Ge2IrLaSn in I4mm by DFT-PBEsol => lowest optical phonon at the zone centre (negative if imaginary) 72.80 cm⁻¹
Ag3Mn3O4 in R-3m by PBEsol+SOC (remark: not the ground state) => net magnetic moment 1.40 μB per atom
delafossite PdCoO2 in R-3m by DFT-r2SCAN => volume 10.2 Å³ per atom
Er2InOSc in P4/mmm by DFT-PBEsol (remark: doubtful) => density of states within about 0.2 eV of the Fermi level 2.161 states/eV per atom
Cu3IrMg6Rh2 in C2/m, at 6 GPa by DFT-HSE06 => volume 14.2 Å³ per atom
CuSO4 in I-4 by vdW-DF-cx+U => volume 12.6 Å³ per atom [measured: CuSO4 (Pnma): volume = 11.27 Å³/atom (100 K, diffraction)]
MAX-phase CGaNb2, +1.6% biaxial strain in the (10-10) plane by DFT-PBEsol (remark: without LO-TO splitting) => highest zone-center phonon frequency 660 cm⁻¹
LaNaS4Sr2 in P2/m by DFT (LDA) => volume 24.8 Å³ per atom
MgPb2S3 in Immm by PET-OMAD-S (machine-learned potential) (remark: without LO-TO splitting) => highest zone-center phonon frequency 243 cm⁻¹
LuRhAu2 in P4/mmm by DFT-PBEsol (remark: without LO-TO splitting) => highest zone-center phonon frequency 166 cm⁻¹
ordered KNa0.5Li0.5Te0.5Se0.5 in I212121 by DFT-r2SCAN => highest zone-centre vibration of the computed cell 290.1 cm⁻¹, energy of mixing from K2NaLiTe2 and K2NaLiSe2 in the P-4m2 structure 11.70 meV/atom
TaMoCN in P-3m1 by DFT-HSE06 => elastic constant C33 840.2 GPa, elastic constant C44 281.4 GPa, Poisson's ratio (Hill average) 0.221, longitudinal speed of sound in a polycrystal 7.498 km/s, transverse speed of sound in a polycrystal 4.488 km/s, elastic Debye temperature 674.4 K